Simulation summary

1. AuOSeV [Pmm2]: WC (remark: doubtful: it includes the strain energy of another functional's geometry) E_f -0.65 eV/atom
2. C6Si5Sn [Pm]: MACE-MPA-0 (machine-learned potential) min. optical phonon freq. at Γ (imag. as negative) 131.2 cm-1
3. La5YO9 (lanthanum yttrium oxide) [R3], +1.2% biaxial strain in the (0001) plane: DFT (PBE) energy relative to the unstrained structure 2.990 meV per atom, half-trace of the in-plane stress tensor (compression negative) 2.611 GPa
4. zinc silicon nitride [P-6m2]: PBE+D3(BJ) unit cell dimension a 3.139 Å, cell parameter along the c axis 5.408 Å, mass density 4.370 g/cm3, average nearest-neighbour interatomic distance 1.812 Å
5. V3B4 [Immm], -0.8% biaxial strain in the (001) plane: DFT-LDA calculated energy gap 0.00 eV
6. 2H-tungsten diselenide: DFT-LDA min. optical phonon freq. at Γ (imag. as negative) 24.87 cm-1
7. HfMoZr2Te8 (hafnium molybdenum zirconium telluride), two-dimensional crystal: DFT (PBEsol) electron spin polarization in an energy window around E_F 29.88 %, maximum atom-resolved spin moment 0.782 Bohr magnetons
8. I2LaN2Sb [Pmm2]: DFT-LDA (remark: doubtful: it includes the strain energy of another functional's geometry) E_f -0.63 eV/atom
9. Ti3MoRuCo intermetallic [P4mm]: MACE-MPA-0 (machine-learned potential) second-order elastic constant C44 45.53 GPa, Poisson's ratio (Voigt–Reuss–Hill average) 0.345, polycrystalline longitudinal elastic wave velocity v_l 5.844 km/s, transverse wave speed c_T in a polycrystalline solid 2.845 km/s, Debye temperature (elastic) 389.8 K
10. BaPbTi2O6 (barium lead titanium oxide) [Amm2]: DFT (PBE) atomic volume 13.3 Å³/atom
11. silver indium sulfide [I-42d], on the lattice of AgInSe2: DFT (PBE) bulk modulus B 24 GPa; vs expt.: unstrained AgInS2 (chalcopyrite, I-42d): bulk modulus 54.1 GPa
12. Zr2Ag intermetallic [I4/mmm], -1% uniaxial strain along [100]: MACE-MPA-0 (machine-learned potential) energy relative to the unstrained structure 0.456 meV per atom, uniaxial stress σ (positive in tension) -0.678 GPa
13. 1T-TiSe2 [P-3m1], -2.4% biaxial strain in the (0001) plane: r2SCAN+rVV10 min. optical phonon freq. at Γ (imag. as negative) 144.9 cm-1
14. ZrMoTe8 (zirconium molybdenum telluride) [P422]: DFT (PBEsol) calculated energy gap 0.00 eV
15. CaZnCl4 (calcium zinc chloride), two-dimensional crystal, on the lattice of CaCdCl4: DFT (PBE) ionization energy 7.77 eV
16. Al2MnNi [P4/mmm], -4.5% biaxial strain in the (100) plane: DFT (PBE) atomic volume 12.1 Å³/atom
17. AsGaInP [P-4m2], +0.75% biaxial strain in the (001) plane: DFT-LDA min. optical phonon freq. at Γ (imag. as negative) 49.55 cm-1
18. dipotassium carbonate [P6_3/mmc]: DFT (PBE) atomic volume 17.2 Å³/atom; vs expt.: K2CO3 (P21/c): volume 15.71 Å³/atom (diffraction)
19. BaMnAu2 intermetallic [P4/mmm]: DFT (PBEsol) atomic volume 22.0 Å³/atom
20. CaAu2Cd [Fm-3m], on the lattice of CaPd2Cd: PET-OMat-S (machine-learned potential) modulus of rigidity (Hill average) 24.69 GPa, Young's modulus E in the Hill approximation 68.76 GPa, second-order elastic constant C11 118.7 GPa, second-order elastic constant C12 100.2 GPa, second-order elastic constant C44 46.43 GPa, Poisson's ratio (Voigt–Reuss–Hill average) 0.392
21. VN [P63/mmc], started as NiAs type: r2SCAN meta-GGA calculated energy gap 0.00 eV; vs expt.: VN (NaCl type, Fm-3m): band gap 0 eV (a metal, no gap)
22. La4Zr3O12 [R-3], +1.6% biaxial strain in the (10-10) plane: PET-MAD-S 1.6 (machine-learned potential) atomic volume 14.0 Å³/atom
23. Pb2ZnSeTe2 [P3m1], at 3 GPa: HSE06 hybrid DFT calculated energy gap 0.00 eV
24. Cd2SSe [P3m1], +2.25% biaxial strain in the (11-20) plane: Stillinger-Weber (force field) atomic volume 27.1 Å³/atom